Within GW (G0W0 from PBE), SnPbP2 (P3m1) is found to have a computed bandgap energy of 0.81 eV.
Within PBE+rVV10L, PbLa3 (Pm-3m) is found to have a DOS near EF (about ±0.2 eV) of 1.425 states/eV per atom.
Within DFT-PBEsol, TaBiPb2O6 (Amm2) ((001) in-plane biaxial strain of +0.5%) is found to have a longest center-to-vertex distance in the Ta coordination polyhedron of 1.921 angstrom and a perpendicular strain ε⊥ along the (001) normal of -0.869 %.
CoAuSn2 (P-3m1) was studied in MACE-MPA-0 (machine-learned potential), where its formation energy per atom equals -0.13 eV per atom.
Within DFT-PBEsol, HfTiCSi (R3m) is found to have a ρλ perpendicular to the c-axis of 12.13 10⁻¹⁶ Ω m² and a ρ0λ along c of 15.43 10⁻¹⁶ Ω m².
La3Mg (Pm-3m) was studied in DFT-PBEsol, where its DOS near EF (about ±0.2 eV) equals 1.259 states/eV per atom.
Within DFT-PBEsol, Ta3WC2N2 (Cm) (-2.4% biaxial strain in the (100) plane) is found to have a cell volume per atom of 10.2 Å^3/atom.
VNbTi2N4 (C2/m) (+3.6% biaxial strain parallel to (001), zero out-of-plane strain) was studied in DFT-PBEsol, where its mean nearest-neighbour (NN) spacing equals 2.080 angstrom, its shortest Ti–neighbor distance in the first coordination shell equals 2.033 angstrom and its longest center-to-vertex distance in the Ti coordination polyhedron equals 2.223 angstrom.
Within PET-OMat-S (machine-learned potential), PbGe3 (P-4m2) is found to have a minimum optical phonon frequency ω_min at the Γ point (imaginary modes negative) of 42.95 1/cm.
α-cesium fluorosulfite ((001) in-plane biaxial strain of -1%) was studied in DFT-PBEsol, where its lattice constant a equals 8.778 angstrom, its lattice parameter b equals 6.256 angstrom, its cell parameter along the c axis equals 7.893 angstrom, its volumetric mass density equals 3.310 g/cc, its mean nearest-neighbour (NN) spacing equals 1.852 angstrom and its shortest F–neighbor distance in the first coordination shell equals 1.753 angstrom. Measurements on CsSO2F (Pnma) find a = 7.91, b = 6.661, c = 7.989 Å (powder, on the paper's own axes).
L12 lanthanum tristannide was studied in DFT (LDA), where its cell volume per atom equals 25.9 Å^3/atom. As measured, it has a volume of 27.34 Å³/atom (diffraction).
A sheet of GaTe (on the lattice of GaSe) was studied in DFT-r2SCAN, where its harmonic mean of the directional hole effective masses equals 0.180 m_e.